[r2SCAN+rVV10] Tl2CdGeTe4 (#121): atomic volume = 31.6 Å^3/atom [experiment: volume 31.08 Å³/atom (175 K, diffraction)]
[DFT-r2SCAN] Hf4Nb2BeP (C2): calculated electronic band gap = 0.00 eV
[DFT-HSE06] NaTlTeSe2 (#36): calculated electronic band gap = 0.98 eV
[r2SCAN+rVV10] MnTe (F-43m): mass density = 4.91 g/cm^3, crystal binding energy relative to isolated atoms = 3.52 eV per atom [experiment: MnTe (P63/mmc): cohesive energy 585 kJ/mol, or 3.03 eV per atom (heats of formation); MnTe (hexagonal, P63/mmc): density 6 g/cm³ (298 K)]
[DFT-r2SCAN] LaSbTe (#129): G = 29 GPa, Young's modulus = 75 GPa
[DFT-r2SCAN] RbZnSb2 (I4/mmm): mass density = 5.04 g/cm^3, decomposition energy (negative if stable) = 55 meV/atom, crystal binding energy relative to isolated atoms = 2.16 eV per atom, D(EF) = 0.29 per eV per atom
[DFT-r2SCAN] GdSF (#129): calculated minimum direct band gap = 1.44 eV [experiment: band gap 2.53 eV (optical absorption edge)]
[DFT-r2SCAN] Sr2Cu3Fe3O8 (#147): E_f = -1.58 eV per atom
[DFT-r2SCAN] HfAu (#129): net spin moment = 0.00 μ_B/atom
[rev-vdW-DF2] Lu2SbSe2I5 (#6): net spin moment = 0.00 μ_B/atom
[PBE0] BaSiF6 (#225): atomic volume = 19.7 Å^3/atom [experiment: BaSiF6 (R-3m): volume 13.08 Å³/atom (diffraction)]
[DFT-HSE06] scheelite-type LiYbF4: calculated electronic band gap = 6.68 eV
[DFT-r2SCAN] MgAuIn (P-62m): mass density = 9.20 g/cm^3, crystal binding energy relative to isolated atoms = 2.93 eV per atom, D(EF) = 0.30 per eV per atom
[DFT-r2SCAN] LiCaIr (#62): net spin moment = 0.00 μ_B/atom
[DFT-r2SCAN] Ti3Pt3Al2 (#193): atomic volume = 15.8 Å^3/atom
[DFT-r2SCAN] ordered Cs0.5Na0.5NiH3 (#194): mass density = 4.14 g/cm^3, decomposition energy (negative if stable) = 155 meV/atom, crystal binding energy relative to isolated atoms = 2.59 eV per atom, D(EF) = 0.01 per eV per atom
[HSEsol] pyrite-type MgSe2: calculated electronic band gap = 2.62 eV
[DFT-r2SCAN] Sr5Cr4O9 (Cmmm): E_f = -2.56 eV per atom
[r2SCAN+U] LiFe(SeO3)2 (#122): mass density = 3.68 g/cm^3, decomposition energy (negative if stable) = -25 meV/atom
[DFT-PBE] CsCr2F6 (#227): mass density = 3.90 g/cm^3, decomposition energy (negative if stable) = 4 meV/atom, crystal binding energy relative to isolated atoms = 4.40 eV per atom, D(EF) = 0.35 per eV per atom
[DFT-r2SCAN] KPt4Ga2 (#140): E_f = -0.39 eV per atom
[DFT-r2SCAN] Y3AlC (#221): atomic volume = 23.4 Å^3/atom
[HSEsol] AgPS3 (#12): net spin moment = 0.00 μ_B/atom
[DFT-PBE] TiV5B2 (#59): net spin moment = 0.00 μ_B/atom